Simulation summary

Q: What does r²SCAN+D4 give for L12 Mn3Ir in Pm-3m?
A: The spin magnetic moment of Mn is 3.70 μB.
As measured, it has an ordered moment of 2.6 μB (L12 (AuCu3 type), for Mn).

Q: What does r²SCAN+rVV10 give for rock-salt manganese(II) oxide?
A: The spin magnetic moment of Mn is 4.16 μB.
In the lab, it shows an ordered moment of 4.892 μB (rocksalt with rhombohedral distortion below the Neel temperature, for Mn).

Task: estimate the r²SCAN+D4 result for MnGeO3 in Pbca.
Answer: spin magnetic moment of Mn 4.14 μB
Experiment gives it an ordered moment of 4.27 μB (orthopyroxene (enstatite type), for Mn, 1.1 K, second Mn sublattice, neutron diffraction).

Task: estimate the r²SCAN result for Heusler-type trimanganese silicide.
Answer: spin magnetic moment of Mn 3.10 μB
In experiments on Mn3Si (Fm-3m), the ordered moment is 1.72 μB (D0_3, for Mn, 4.2 K, C site).

Task: estimate the GGA-PBEsol result for MnSO₄ (manganese sulfate) in Cmcm.
Answer: spin magnetic moment of Mn 4.06 μB
Experimentally, MnSO4 (Cmcm) has an ordered moment of 4.8 μB (for Mn, at 4.2 K, by neutron diffraction, on a polycrystal).

Q: What does revPBE give for spessartine (Al₂Mn₃O₁₂Si₃)?
A: The spin magnetic moment of Mn is 4.28 μB.

Task: estimate the RPBE result for hexagonal GeMn₃ in P6₃/mmc.
Answer: spin magnetic moment of Mn 2.06 μB
In experiments on it, the ordered moment is 2.5 μB (for Mn, roughly, at 100 K, by neutron diffraction, on a powder).

Q: What does GGA-PBEsol give for pyrophanite (manganese titanate)?
A: The spin magnetic moment of Mn is 3.81 μB.
Experiment gives MnTiO3 (R-3) an ordered moment of 4.55 μB (powder, for Mn, 4.2 K, neutron diffraction).

Task: estimate the BEEF-vdW result for MnB₄ (manganese tetraboride) in P2₁/c.
Answer: spin magnetic moment of Mn 0.00 μB

Q: What does HSEsol give for α-manganese(III) oxide in Pbca?
A: The spin magnetic moment of Mn is 3.33 μB.
As measured, Mn2O3 (Pbca) has an ordered moment of 3.3 μB (for Mn, 2 K, neutron powder diffraction).

Task: estimate the r²SCAN result for SrMn2As2 in P-3m1.
Answer: spin magnetic moment of Mn 4.08 μB
Measurements on it find an ordered moment of 3.6 μB (trigonal CaAl2Si2-type, for Mn, neutron diffraction).

Q: What does rev-vdW-DF2 give for marokite (CaMn₂O₄)?
A: The spin magnetic moment of Mn is 3.01 μB.
Measurements on CaMn2O4 (Pbcm) find an ordered moment of 3.6 μB (orthorhombic, for Mn, 4.2 K).

Task: estimate the r²SCAN+D4 result for Mn5Si3O12 in Ia-3d.
Answer: spin magnetic moment of Mn 4.36 μB

Q: What does GGA-PBE give for MnNi in P4/mmm?
A: The spin magnetic moment of Mn is 3.08 μB and the spin magnetic moment of Ni is 0.00 μB.
In experiments on MnNi (CuAu (L1_0) type, P4/mmm), the ordered moment is 4 μB (for Mn, 77 K, neutron diffraction).

Q: What does optB88-vdW give for MnWO₄ (manganese tungstate) in P2/c?
A: The spin magnetic moment of Mn is 3.92 μB.
Experiment gives it an ordered moment of 4.42 μB (for Mn).

Q: What does vdW-DF2 give for NaMnF₃ (sodium manganese trifluoride) in Pnma?
A: The spin magnetic moment of Mn is 4.17 μB.

Task: estimate the vdW-DF3-opt2 result for Mn₃O₄ (manganese(II,III) oxide) in I4₁/amd.
Answer: spin magnetic moment of Mn 3.67 μB
In experiments on it, the ordered moment is 3.05 μB (hausmannite, for Mn, 29 K, octahedral B site).

Q: What does GGA-PBE give for MnNb₂O₆ (manganese niobate) in Pbcn?
A: The spin magnetic moment of Mn is 4.00 μB.

Q: What does vdW-DF-cx give for Heusler AlMn₂V in Fm-3m?
A: The spin magnetic moment of Mn is 1.32 μB and the spin magnetic moment of V is 0.65 μB.
In experiments on AlMn2V (Fm-3m), the ordered moment is 1.5 μB (for Mn, give or take 0.3, by neutron diffraction) and the ordered moment is 0.9 μB (for V, by neutron diffraction).

Task: estimate the r²SCAN+rVV10 result for scacchite (manganese(II) chloride).
Answer: spin magnetic moment of Mn 4.43 μB

Q: What does r²SCAN+D4 give for hexagonal Mn₅Si₃ in P6₃/mcm?
A: The spin magnetic moment of Mn is 3.23 μB.
In the lab, it shows an ordered moment of 2.3 μB (for Mn, the largest of the sites' moments).